Simulation summary

[GFN1-xTB (tight binding)] copper, +1.5% equibiaxial strain in (110): V/N = 14 Å3/atom; vs experiment: unstrained Cu (Fm-3m): volume = 11.81 Å³/atom (diffraction)
[DFT (r2SCAN)] CaH4Se2Br2 (space group C2/m): V/N = 23 Å3/atom
[DFT-PBEsol] AuKCsP (space group P21/m) (remark: doubtful): hole effective mass mh* harmonically averaged over directions = 1.363 mₑ
[MEAM (force field)] AlN (space group F-43m), -0.5% uniaxial strain along [111]: strain energy per atom = 0.210 meV atom⁻¹, uniaxial stress (tension positive) = -1.292 GPa
[r2SCAN+rVV10] 2H-WSe2 (space group P63/mmc): V/N = 21 Å3/atom; vs experiment: volume = 20.26 Å³/atom (diffraction)
[r2SCAN+rVV10] ZrIn2F6 (space group P-3m1), -1.2% equibiaxial strain in (0001): a = 6.025 Å, c-axis length = 4.949 Å, density ρ = 4.641 g/cm^3, mean nearest-neighbor separation = 2.119 Å, min. In–1NN distance = 2.473 Å, longest In bond length in the first coordination shell = 2.473 Å
[DFT (r2SCAN)] Ta3ZrSi2 (space group Fmm2): total EPC strength λ = 0.437, average distance an electron travels between collisions at 300 K = 4.520 nm
[DFT-PBEsol] Sc8Se7S5 (space group C2): V/N = 22 Å3/atom
[MS0] γ-silicon nitride, +2.4% uniaxial deformation along [001]: theoretical bandgap = 3.9 eV; vs experiment: unstrained Si3N4 (γ, spinel, Fd-3m): band gap = 5.05 eV
[LAK] Ir3RuSr8 (space group Pm-3m) (remark: doubtful: it includes the strain energy of another functional's geometry): E_f = 0.0 eV per atom
[SevenNet-l3i5 (machine-learned potential)] Al2BiLaO6 (space group R3) (remark: without LO-TO splitting): highest optical phonon frequency at Γ = 706 cm-1
[HSE06+D3] bcc SF6 (space group Im-3m): theoretical bandgap = 9.3 eV
[DFT-PBEsol] ZnFrI3 (space group P63/mmc): elastic stiffness coefficient c44 = 1.02 GPa, maximum zone-centre vibrational frequency of the computational cell = 154.9 cm-1, Voigt-Reuss-Hill Poisson ratio ν_VRH = 0.353
[rev-vdW-DF2] HgLi2Cl3I (space group P1): me* = 0.50 mₑ
[HSE06+D3(BJ)] AuSbS3 (space group Cmc21): V/N = 23 Å3/atom
[DFT-PBEsol] AlB4N5 (space group I-4m2): Debye temperature ΘD from the average sound velocity = 1527 K
[r2SCAN+SOC] A15 Nb3Te: V/N = 18 Å3/atom
[DFT (r2SCAN)] Sn2Au (space group Pnnm): near-Fermi-level density of states (DOS, window half-width ≈ 0.2 eV) = 0.340 states/eV per atom
[DFT (LDA)] HfZrMoRh (space group P4mm): E_f = -0.5 eV per atom
[optB88-vdW] bismuth sulfide bromide (space group P21/m): V/N = 31 Å3/atom; vs experiment: BiSBr (Pnma): volume = 26.00 Å³/atom (diffraction)
[HISS+SOC] Ga3AlN3As (space group Pm) (remark: doubtful): theoretical minimum direct band gap = 0.380 eV
[vdW-DF-C09] Co2N (space group Pnnm): V/N = 9 Å3/atom; vs experiment: volume = 9.52 Å³/atom (diffraction)
[hybrid DFT (HSE06)] CdPbSe2 (space group Pmc21) (remark: doubtful: it includes the strain energy of another functional's geometry): E_f = -0.6 eV per atom
[DFT-PBEsol] Pt4VMnTa2 (space group Cmmm): theoretical bandgap = 0.0 eV
[DFT-PBEsol] SrLi2GeS2Se2 (space group C2): static dielectric constant = 11
[DFT-PBEsol] PtBa2H4 (space group I4/mmm): elastic stiffness coefficient c13 = 23.12 GPa, elastic stiffness coefficient c33 = 61.11 GPa, elastic stiffness coefficient c44 = 7.75 GPa, Voigt-Reuss-Hill Poisson ratio ν_VRH = 0.332, speed of sound (longitudinal, polycrystalline) = 2.945 km/s, transverse acoustic velocity vT in polycrystalline form = 1.477 km/s
[DFT (r2SCAN)] germanium oxide (space group I41/amd): theoretical minimum direct band gap = 3.791 eV; vs experiment: GeO2 (rutile, P42/mnm): band gap = 4.68 eV (10 K, optical absorption)
[TM] CoPtSi (space group F-43m), at the lattice parameters of PtPdSi: theoretical bandgap = 0.0 eV
[HISS] Mo2Cu (space group I4/mmm), on the lattice of Mo2Al: theoretical bandgap = 0.0 eV
[DFT (LDA)] SrPd7 (space group Fm-3m): near-Fermi-level density of states (DOS, window half-width ≈ 0.2 eV) = 1.354 states/eV per atom
[DFT (LDA)] SnPbSe2 (space group P4/mmm), -1.6% equibiaxial strain in (001): V/N = 26 Å3/atom
[HSEsol+SOC] Mg2SiTe2Se2 (space group Fmm2): theoretical bandgap = 2.8 eV